DFT results

Task: estimate the DFT-PBEsol result for CoCuO4 (100) (Cmmm) (slab thickness = 6.0 Å).
Answer: density of states within about 0.2 eV of the Fermi level 0.781 states/eV per atom and largest spin moment on one atom 0.814 μB

Q: What does DFT-PBEsol give for WCoSi (100) (Pnma) (slab thickness = 9.0 Å)?
A: The density of states within about 0.2 eV of the Fermi level is 0.934 states/eV per atom.

Task: estimate the DFT-HSE06 result for BaHfN2 (11-20) (R3m) (slab thickness = 7.3 Å).
Answer: ionization potential 3.44 eV

Task: estimate the DFT (LDA) result for NaLi5Sb2 (P3m1).
Answer: mean electron effective mass 0.29 electron masses

Q: What does DFT (LDA) give for the (100) surface of InCl (Cmcm) (8.6 Å film) (remark: doubtful: it includes the strain energy of another functional's geometry)?
A: The surface energy is 0.23 J/m².

Task: estimate the MACE-MPA-0 (machine-learned potential) result for rock-salt PbTe.
Answer: volume 35.4 Å³ per atom
In experiments on PbTe (Fm-3m), the volume is 33.73 Å³/atom (diffraction).

Q: What does DFT (LDA) give for In2PAs (11-20) (R3m) (slab thickness = 10.6 Å) (remark: doubtful: it includes the strain energy of another functional's geometry)?
A: The surface energy is 0.73 J/m².

Q: What does DFT-PBE give for BaSrCuO3 (Imm2)?
A: The density of states within about 0.2 eV of the Fermi level is 0.128 states/eV per atom.

Q: What does DFT-PBEsol give for Mn at the Ti position (Mn_{Ti}) in TiMoN2 (P63/mmc) (1/8 substitution) (remark: doubtful)?
A: The lattice constant a is 2.818 Å, the lattice constant c is 11.04 Å, the mean distance from the doped site to its 6 nearest neighbours is 2.085 Å and the change in volume per atom is -1.439 %.

Q: What does SevenNet-0 (machine-learned potential) give for CdHgZn6Se8 (Cm)?
A: The bulk modulus is 52 GPa.

Task: estimate the PBEsol+D3(BJ) result for SnS2 (I41/amd).
Answer: computed widest gap near the Fermi level 1.138 eV and computed gap between filled and empty levels 1.138 eV
Experimentally, SnS2 (P-3m1) has a band gap of 2.17 eV.

Q: What does SCAN give for rock-salt RbF (001) (slab thickness = 8.6 Å)?
A: The electron affinity is 0.41 eV.